crystal, space group, system, theory, volume per atom [Å³/atom], measured
Cu16Ga15SbTe16S16, P1, -, r2SCANh, 22.8, -
Mg₂PdSc₂, #139, -, r²SCAN, 21.1, -
AlB₆Ti₂, #191, -, r²SCAN, 8.5, -
C₂Ta₂Zr, #166, -, r²SCAN, 13.5, -
Cu₄InSc, #216, -, r²SCAN, 14.4, -
AgInS₃Zn, #8, -, r²SCAN, 22.8, -
Hf₁₅O₃₂Tc, #8, -, r²SCAN, 9.9, -
Cu₂La₂O₅, #55, -, r²SCAN, 12.4, "volume 12.44 Å³/atom (10 K, diffraction)"
Al₅Cu₆, #35, -, r²SCAN, 13.2, -
Ge₃Te₄, #166, -, r2SCAN+D4, 27.4, -
CoGe₂Mg, #63, -, r²SCAN, 15.1, -
NbSe₄Zr, #10, -, r2SCAN+rVV10, 23.7, -
C₂₆Hf₁₃NTi₂₆, #147, NSP calculation, r²SCAN, 12.9, -
S₅Ti, #63, -, r2SCAN+D4, 20.4, -
Ag₈In₈OTe₁₅, #5, -, HSEsol, 31.4, -
Zn₄Si₂O₇(OH)₂·H₂O, #44, -, r²SCAN, 11.5, volume 11.53 Å³/atom (diffraction)
wurtzite GaN, #186, -, r²SCAN, 11.4, volume 11.52 Å³/atom (diffraction)
O₆₄PaSr₂₄V₁₅, #160, -, r²SCAN, 14.3, -
Ho₂O₂S, #164, -, r²SCAN, 16.0, -
PSY₂, #166, -, r2SCAN+rVV10, 21.9, -
HgTm₂, #62, -, r²SCAN, 25.9, -
Cl₃CuMn, #62, -, r2SCAN+U+rVV10, 21.2, -
RuSiY, #129, -, r²SCAN, 19.2, -
orthorhombic perovskite BaO₃Ti, -, -, r²SCAN, 13.0, volume 12.87 Å³/atom (diffraction)
RbTe₂Y, #194, -, r2SCAN+rVV10, 37.0, -
ErN₂Nb, #62, -, r²SCAN, 12.3, -
Nb₂O₁₂Pb₄TiZn, #6, -, r²SCAN, 13.6, -
Ba₈HfO₂₄Ti₇, #139, -, r²SCAN, 13.0, -
La₇Ni₁₆, #121, -, r²SCAN, 16.5, volume 17.06 Å³/atom (diffraction)
La2Zn5Sn, Amm2, -, r2SCAN+rVV10, 21.0, "La2Zn5Sn (Cmcm): volume 21.76 Å³/atom (200 K, diffraction)"
GeMn₄O₂₄Sb₄Sr₇, #1, -, r²SCAN, 12.5, -
KNdTe4, P4/nbm, -, r2SCAN+rVV10, 34.7, volume 34.78 Å³/atom (diffraction)